DFT results

When monoclinic Hf$_{3}$TiO$_{8}$ (P2/m) (+1% (100) biaxial strain, out-of-plane dimension fixed) is calculated with PBE, the E(ε) − E(0) is 3.533 meV/atom and the average in-plane normal stress (+ tensile, − compressive) is 4.796 GPa.
When tetrataenite (NiFe) (ε_[100] = +1%, uniaxial) is calculated with PBEsol, the magnetization M is 1.59 μ_B/atom. In experiments on unstrained Fe0.5Ni0.5 (alloy, Fm-3m), the saturation moment per atom is 1.65 μB (magnetisation).
We ran r2SCAN on trigonal WGeSi$_{2}$O$_{8}$ (P3) (remark: doubtful) and found that its density of states within about 0.4 eV of the Fermi energy is 0.441 states/eV per atom.
When GaBNP (P3m1) is calculated with HSE06@PBE, the computed bandgap is 1.25 eV.